* VAu4 (space group I4/mmm), +3% biaxial strain in the (001) plane: MACE-MPA-0 (machine-learned potential) atomic volume 17 Å^3/atom
* CoTiSi (space group P-62m, #189): HSE06 hybrid DFT atomic volume 13 Å^3/atom
* Zr2Si2TeSe (space group P4mm), +1% biaxial strain in the (110) plane: PET-OMAD-S (machine-learned potential) atomic volume 20 Å^3/atom
* Ir$_{4}$As$_{4}$TeSe$_{3}$ (space group R3, #146): r2SCAN meta-GGA atomic volume 18 Å^3/atom
* Ga$_{2}$S$_{3}$ (digallium trisulfide) (space group Imm2, #44): PET-OMAD-S (machine-learned potential) atomic volume 21 Å^3/atom; vs measured: Ga2S3 (Cc): volume 21.34 Å³/atom (294 K, diffraction)
* SnIn$_{3}$La$_{2}$ (space group Cm, #8): BEEF-vdW atomic volume 29 Å^3/atom
* SnZnZr (space group P6$_{3}$/mmc, #194): AM05 atomic volume 19 Å^3/atom
* AgBr$_{3}$ (space group R-3m, #166): vdW-DF3-opt2 atomic volume 31 Å^3/atom
* ZrPt2S2Te4 (space group P3m1), +1.5% biaxial strain in the (0001) plane: r2SCAN+rVV10+SOC atomic volume 24 Å^3/atom
* In$_{2}$Ge$_{2}$ScGaTe$_{6}$ (space group C2, #5): r2SCAN+rVV10 atomic volume 28 Å^3/atom
* Pb$_{3}$ZrO$_{8}$ (space group C222, #21): DFT (PBEsol) atomic volume 16 Å^3/atom
* ZnSiO3 (space group R3c): rigid-ion Morse (force field) atomic volume 9 Å^3/atom; vs measured: ZnSiO3 (C2/c): volume 11.05 Å³/atom (diffraction)
* Pd$_{7}$Sb (space group Fm-3m, #225): MACE-MPA-0 (machine-learned potential) atomic volume 16 Å^3/atom
* YTaN2 (space group P63/mmc): r2SCAN meta-GGA atomic volume 12 Å^3/atom
* Al$_{2}$GaScN$_{4}$ (space group P-42m, #111), +0.5% biaxial strain in the (001) plane: DFT (PBEsol) atomic volume 12 Å^3/atom
* InSc$_{3}$Zn$_{2}$O$_{8}$ (space group R-3m, #166): r2SCAN meta-GGA atomic volume 12 Å^3/atom